## ε-FeSi-type NiSi, biaxial ε∥ = -0.8%, (001) plane
DFT (LDA) results
DOS within ~0.2 eV of EF: 0.317 states/eV per atom
E(ε) − E(0): 0.731 meV per atom
mean in-plane stress σ∥ (positive = tensile): -1.154 GPa

## Ge2SbGaTe5 (P3m1)
DFT (PBEsol) results
DOS within ~0.2 eV of EF: 0.291 states/eV per atom

## B6C6LaY (R3m, no. 160)
DFT (PBEsol) results
DOS within ~0.4 eV of EF: 0.200 states/eV per atom

## HfO6Pb2Zr (R3m, no. 160), +1% axial strain along [11-20] at fixed cross-section
DFT (PBE) results
calculated minimum vertical band gap: 2.973 eV

## Al7Nb3Ru2 (Fmmm, no. 69), biaxial ε∥ = -1.5%, (100) plane
DFT (r2SCAN) results
longest Al bond length in the first coordination shell: 2.821 Å
relative change in the (100) interplanar spacing: 1.060 %

## AlLa2O6Sc (C2/m, no. 12), +3% biaxial (100) strain at constant perpendicular cell length
DFT (r2SCAN) results
effective mass of electrons: 0.98 mₑ

## rock-salt CSi (Fm-3m, no. 225), biaxial ε∥ = +2%, (001) plane
DFT (PBEsol) results
remark: without LO-TO splitting
maximum zone-center phonon frequency (no LO-TO splitting): 523 cm⁻¹
measured: unstrained CSi (3C (zinc blende), F-43m): highest zone-centre phonon 797.5 cm⁻¹ (292 K, FTIR reflectance)

## Ga2La (P6/mmm, no. 191), biaxial ε∥ = +1%, (0001) plane
DFT (r2SCAN) results
average volume per atom: 24.2 Å3/atom
measured: unstrained Ga2La (P6/mmm): volume 23.79 Å³/atom (diffraction)